First-principles data

C2SV4Zn (P-6m2)
functional: PBEsol
volume: 11.3 Å³ per atom

Rh3Ta (P63/mmc)
functional: r2SCAN+SOC
volume: 14.4 Å³ per atom
measured: Rh3Ta (Pm-3m): volume 14.38 Å³/atom (diffraction)

Al2In6O8Pt (Fm-3m)
functional: PBEsol
volume: 14.5 Å³ per atom

Cl3TlZn (C2/m)
functional: r2SCAN
volume: 28.0 Å³ per atom

AuInTi (Cmcm)
functional: r2SCAN+D3(BJ)+SOC
volume: 18.0 Å³ per atom

K4PbSe2SnTe2 (Pm)
functional: PET-OMAD-S (machine-learned potential)
volume: 39.3 Å³ per atom

AsBaCuOSr (Pm)
functional: PBEsol
volume: 22.2 Å³ per atom

As2Co2Mg (Fmmm)
functional: PBEsol
volume: 14.8 Å³ per atom

Mg5TaZr3 (Imm2)
functional: r2SCAN
volume: 22.1 Å³ per atom

GaHfTl2 (Fmmm)
functional: r2SCAN
volume: 21.6 Å³ per atom

Au2BaBi2Ca (C2/m)
functional: SevenNet-0 (machine-learned potential)
volume: 29.9 Å³ per atom

Mg2O4Zr (C2/m)
functional: r2SCAN
volume: 12.9 Å³ per atom